Computed values

| compound | symmetry | case | method | remark | result | expt. |
|---|---|---|---|---|---|---|
| MoS2 | P63mc | on the lattice of VS2 | r2SCAN+D3(BJ) | - | mean nearest-neighbour distance 2.407 Å; ⟨d_NN⟩ (Mo site, 6-fold coordination) 2.408 Å | - |
| Ta₃HfCN₂ | Imm2 | - | PBEsol | - | ΔH_f -1.09 eV atom⁻¹ | - |
| MnIn2SnO6 | R3 | +3% biaxial strain in the (10-10) plane | PBEsol+DMFT | - | largest long-lived d-shell local moment in the paramagnetic state 4.857 Bohr magnetons; largest instantaneous d-shell magnetic moment 4.871 Bohr magnetons | - |
| V₅Si | Cmmm | -2% biaxial strain in the (001) plane | PBEsol | - | electronic DOS in a window of about ±0.2 eV centered on the Fermi energy 0.986 states/eV per atom; E_strain 7.913 meV per atom; mean in-plane stress σ_∥ (positive = tensile) -4.390 GPa | - |
| WZrSTe3 | P3m1 | - | HSE06 | doubtful | electronic DOS in a window of about ±0.2 eV centered on the Fermi energy 0.235 states/eV per atom | - |
| In₈CoZr₂ | P4/mmm | - | r2SCAN | - | incompressibility 87 GPa | - |
| WCs₄O₅ | I4 | - | PBEsol | - | electron effective mass m* 0.50 m0 | - |
| Zr₂Hf₂S₇Se | P3m1 | - | rev-vdW-DF2 | - | optical absorption threshold at 10 per micron 1.497 eV; power reflection coefficient at 589 nm 38.70 %; refractive index at 589 nm 3.742; extinction coefficient k at 589 nm 1.389; refractive index at 193 nm 1.887; extinction coefficient k at 193 nm 1.986 | - |
| TcMnF₆ | Fm3̄m | no spin | LDA+U | doubtful: it includes the strain energy of another functional's geometry | energy difference ΔE with respect to the ferromagnetically initialised state 3720 meV per Mn atom | - |
| Ba₅N₄ | Cmce | - | PBEsol | - | V/N 21.7 A^3/atom | - |
| ZnPbMg₂Te₄ | Pm | - | HSE06 | - | lattice constant a 7.620 Å; unit-cell edge length b 4.548 Å; lattice parameter c 8.692 Å; crystallographic density D_x 5.042 g/cm³; mean nearest-neighbour distance 2.756 Å; β angle of the conventional unit cell 114.6 deg | - |
| Cr₂Sr₃O₈ | R3̄m | - | PBEsol | - | net magnetization 0.15 μ_B/atom | Cr2Sr3O8 (monoclinic, orbitally ordered, C2/c): saturation moment per atom = 0.1515 μB (single crystal, in a saturating field, 1.5 K, pulsed high-field magnetisation) |
| Hg3S2Se | R3m | on the lattice of Cd3S2Se | PET-OMat-S (machine-learned potential) | - | Voigt–Reuss–Hill shear modulus 15.48 GPa; isotropic Young's modulus in the Voigt–Reuss–Hill (VRH) scheme 42.43 GPa; C11 76.43 GPa; C12 46.64 GPa; C13 39.82 GPa; C33 86.59 GPa | - |
| HgZn₂CdSe₃Te | Cm | Cm order with 67% unlike pairs | PBEsol | - | computed band gap E_g 0.18 eV | - |
| FeCuCaGe₂ | I4̄m2 | +2.4% biaxial strain in the (001) plane, other dimensions held | PBEsol | not the ground state | net magnetization 0.46 μ_B/atom | - |
| In2Te3 | I41md | - | HSE06 | - | computed smallest direct gap 2.032 eV; median of the energy distribution of optical transitions 4.807 eV | In2Te3 (F-43m): smallest direct gap = 1.14 eV (298 K) |
| Zr₃SiO | Cmcm | - | LDA | - | electronic DOS in a window of about ±0.2 eV centered on the Fermi energy 0.378 states/eV per atom | - |
| Bi₂CuNaO₂S₂ | P4̄m2 | - | LDA | - | ΔH_f -0.96 eV atom⁻¹ | - |
| Al₂CuRu₃ | P3m1 | - | r2SCAN+rVV10 | doubtful: it includes the strain energy of another functional's geometry | ΔH_f -0.12 eV atom⁻¹ | - |
| Al₂Ga₅InAs₈ | C2 | - | PBEsol | - | electron effective mass m* 0.04 m0 | - |
| Be₂CsI₅ | C2 | - | r2SCAN | - | Voigt–Reuss–Hill shear modulus 6.27 GPa; isotropic Young's modulus in the Voigt–Reuss–Hill (VRH) scheme 15.56 GPa; Poisson's ratio (Voigt–Reuss–Hill average) 0.242; polycrystalline P-wave velocity 2.096 km s⁻¹; aggregate shear-wave velocity V_S 1.223 km s⁻¹ | - |
| Co₃PdSc₄ | R3̄m | - | MACE-MPA-0 (machine-learned potential) | - | C44 57.49 GPa; Poisson's ratio (Voigt–Reuss–Hill average) 0.313; polycrystalline P-wave velocity 5.547 km s⁻¹; aggregate shear-wave velocity V_S 2.895 km s⁻¹; Θ_D (elastic) 383.4 K | - |
| Fe7Co2 | P-3m1 | - | PBEsol | - | V/N 11.0 A^3/atom | - |
| Zn₃Hg₄Te₇ | R3m | R3m order with 43% unlike pairs | PET-OMAD-S (machine-learned potential) | - | ΔH_f -0.23 eV atom⁻¹ | - |
| Y₂S₃ | Fddd | - | HSE06 | - | computed band gap E_g 2.73 eV | Y2S3 (monoclinic, P21/m): band gap = 2.58 eV |
| C5FeS5 | C2/c | - | r2SCAN+rVV10 | - | minimum distance from Fe to its nearest neighbors 1.768 Å; maximum first-shell Fe–neighbour separation r_max 1.787 Å | - |
| HfAlScMgO₆ | R3 | on the lattice of MgAlGaHfO6 | MACE-MPA-0 (machine-learned potential) | - | incompressibility 205 GPa | - |
| Pt₂ZrVS₈ | P3m1 | - | LDA | - | net magnetization 0.09 μ_B/atom | - |
| Mg₂CaSrLi₂Si₂N₆ | C2 | - | HSE06 | - | computed band gap E_g 4.23 eV | - |
| AgNiCo | P3m1 | - | SevenNet-0 (machine-learned potential) | - | incompressibility 138 GPa | - |
| SnSr₂H₈ | C2/m | +2% biaxial strain in the (001) plane | PBEsol | - | E_strain 1.539 meV per atom; mean in-plane stress σ_∥ (positive = tensile) 1.110 GPa | - |
| PdRuV₆ | Pm3̄ | - | OFR2 | - | electronic DOS in a window of about ±0.2 eV centered on the Fermi energy 0.816 states/eV per atom | - |